Formula & Symmetry & System & Theory & Remark & Result & experiment \\
\hline
AuCuSn$_8$ & C222 & - & PBE & doubtful: the k-mesh, or the interpolation on it, may be too coarse & a-axis lattice constant 6.653 Å; c-axis length 6.532 Å; density ρ 7.889 g/cm^3; mean NN distance 2.822 Å; minimum first-shell distance around Sn 2.804 Å; longest Sn bond length in the first coordination shell 3.125 Å & - \\
ZnS & P6$_3$mc & +1.5% axial strain in the [0001] direction & PBEsol & - & a-axis lattice constant 3.775 Å; c-axis length 50.26 Å; density ρ 4.174 g/cm^3; mean NN distance 2.324 Å; minimum first-shell distance around Zn 2.323 Å; longest Zn bond length in the first coordination shell 2.339 Å & unstrained ZnS (16-layer polytype, P63mc): a = 3.82, c = 50.08 Å (diffraction); unstrained ZnS (α (hexagonal), P63mc): density = 4.09 g/cm³ (theoretical density) \\
TaTi$_3$Si$_4$ & Pmmm & ε$_{biax}$ = -0.5% in the (100) plane & PBE & - & a-axis lattice constant 3.611 Å; cell parameter along the b axis 4.381 Å; c-axis length 7.530 Å; density ρ 6.090 g/cm^3; mean NN distance 2.601 Å; minimum first-shell distance around Ti 2.583 Å & - \\
hexagonal Na$_3$Sb & - & - & r2SCAN & - & a-axis lattice constant 5.319 Å; c-axis length 9.475 Å; density ρ 2.728 g/cm^3; mean NN distance 3.111 Å; minimum first-shell distance around Na 3.071 Å; longest Na bond length in the first coordination shell 3.457 Å & a = 5.366 Å, density = 2.67 g/cm³ (hexagonal, calculated from crystal structure) \\
Zn$_2$Sc$_3$AlO$_8$ & R-3m & ε$_{biax}$ = -1% in the (0001) plane & PBEsol & - & a-axis lattice constant 6.040 Å; c-axis length 14.73 Å; density ρ 4.503 g/cm^3; mean NN distance 1.979 Å; minimum first-shell distance around Al 1.958 Å; longest Al bond length in the first coordination shell 1.958 Å & - \\
Eu$_2$Zr$_2$Si$_3$Sb$_5$ & P-4m2 & - & PBE+U & - & a-axis lattice constant 3.879 Å; c-axis length 19.61 Å & - \\
ZnSiO$_3$ & R32 & -3% axial strain in the [0001] direction & PBEsol & - & a-axis lattice constant 4.948 Å; c-axis length 12.39 Å; density ρ 5.366 g/cm^3; mean NN distance 1.830 Å; minimum first-shell distance around Si 1.782 Å; longest Si bond length in the first coordination shell 1.833 Å & unstrained ZnSiO3 (ilmenite, R-3): density = 5.253 g/cm³ (X-ray density, powder X-ray diffraction) \\
SrZrNi$_4$P$_4$ & C2/m & under 9 GPa pressure & PBEsol & - & a-axis lattice constant 9.934 Å; cell parameter along the b axis 3.743 Å; c-axis length 7.535 Å; density ρ 6.879 g/cm^3; mean NN distance 2.316 Å; minimum first-shell distance around Ni 2.166 Å & - \\